cubic LiPt₂Be [Fm3̄m] by DFT (r2SCAN) → cell volume per atom 12 A^3/atom
tetragonal CsNi₂As₂ [I4/mmm] by r2SCAN+rVV10 → cell volume per atom 22 A^3/atom
Cd3Te2Cl2 [P42/nmc] by r2SCAN+rVV10 → cell volume per atom 30 A^3/atom
tetragonal Zr₅Ge₂Si [I4/mcm] by DFT (r2SCAN) → cell volume per atom 19 A^3/atom
orthorhombic Li₂ZnGeS₄ [Pmn2₁] by DFT (r2SCAN) → cell volume per atom 20 A^3/atom; vs expt.: Li2ZnGeS4 (Pc): volume = 19.84 Å³/atom (296 K, diffraction)
rhombohedral Sr₇LaIr₄Ta₄O₂₄ [R3] by DFT (r2SCAN) → cell volume per atom 13 A^3/atom
tetragonal Si₂PS₄ [I4̄] by hybrid DFT (HSE06) → cell volume per atom 38 A^3/atom
trigonal K₃Pd₈Hg [P3m1] by DFT (r2SCAN) → cell volume per atom 19 A^3/atom
monoclinic Zn₂Ni₃O₈ [C2/m] by hybrid DFT (HSE06) → cell volume per atom 10 A^3/atom
PbGd15O24 [R-3] by DFT (r2SCAN) → cell volume per atom 16 A^3/atom
cubic Nd₃Ni₃Sb₄ [I4̄3d] by DFT (r2SCAN) → cell volume per atom 22 A^3/atom
monoclinic HoCd₂NbO₆ [P2₁] by DFT (r2SCAN) → cell volume per atom 13 A^3/atom
monoclinic NaBi₃O₃SICl [P2₁/m] by r2SCAN+rVV10 → cell volume per atom 21 A^3/atom
BaCu2O4 [Pnma] by DFT-PBEsol → cell volume per atom 15 A^3/atom
tetragonal TiHg₂ [I4/mmm] by DFT (r2SCAN) → cell volume per atom 20 A^3/atom
monoclinic ordered Hg₀.₅Cd₀.₅Al₂Te₄ [C2] by r2SCAN+rVV10 → cell volume per atom 32 A^3/atom
tetragonal K₂Y₄Sn₂S₁₁ [P4/ncc] by r2SCAN+rVV10 → cell volume per atom 27 A^3/atom
orthorhombic GdMgAlO₄ [Pnma] by DFT (r2SCAN) → cell volume per atom 10 A^3/atom
Ni3VW2O12 [P2/c] by DFT (r2SCAN) → cell volume per atom 10 A^3/atom
tetragonal TaWPt₂ [I4̄m2] by DFT (r2SCAN) → cell volume per atom 16 A^3/atom
Tl31Bi(P2O7)8 [Cm] by DFT (r2SCAN) → cell volume per atom 17 A^3/atom
cubic YScN₂ [Fd3̄m] by DFT (r2SCAN) → cell volume per atom 13 A^3/atom
trigonal Ni₃Ga₂Ge [P3̄m1] by DFT (r2SCAN) → cell volume per atom 12 A^3/atom
orthorhombic LiFeVO₄ [Cmcm] by r2SCAN+U → cell volume per atom 11 A^3/atom